Crystal	Symmetry	Functional	Remark	Calculated band gap [eV]	experiment
Li2TlAg3Br6	C2/m	DFT-HSE06	-	3.2	-
Cs2CuNbSe4	Fddd	DFT-HSE06	-	2.5	-
Li3VO4	Pnma	DFT-r2SCAN	-	4.3	Li3VO4 (Pmn21): optical gap = 3.87 eV (single crystal, UV-visible transmission edge)
K6NiSi2O8	P-1	DFT-HSE06	-	4.4	-
CaAu2SnSe4	I222	DFT-HSE06	-	1.8	-
BaSbBr	P21/m	DFT-HSE06	-	0.0	-
HgGeF5	P-1	DFT-HSE06	-	3.7	-
NiH6I2	C2/m	DFT-HSE06	-	2.4	-
HfRuIrGa	F-43m	GW (G0W0 from HSE06)	-	0.0	-
Ca6IrPt	P-31c	DFT-r2SCAN	-	0.0	-
NaGdTe2	R-3m	DFT-HSE06	-	1.8	-
C20H12MnN2O4	C2/c	DFT-HSE06	-	2.6	-
NiGaRhO4	P4_122	DFT-HSE06	-	3.0	-
TiFe2Pt3	Pmmm	DFT-HSE06	-	0.0	-
K2GeSe2S	P-1	DFT-HSE06	-	3.0	-
C11H11N3S2	P-1	DFT-HSE06	-	3.7	-
ZnFeRhO4	Imma	DFT-HSE06	-	2.3	-
La2Ta2O5Se2	I4/mmm	DFT-r2SCAN	-	0.0	-
BaSrZn2Ge2	P-3m1	DFT-HSE06	-	0.0	-
Ti2ZnGe3	Amm2	DFT-r2SCAN	-	0.0	-
Tl3Sc2PaS6	C2/m	DFT-HSE06	-	0.0	-
RuIr5	Cmmm	DFT-r2SCAN	-	0.0	-
K2CrBr4	P4/mmm	DFT-HSE06	-	4.2	-
Dy2CF2	P-3m1	DFT-HSE06	4f levels left out	1.9	-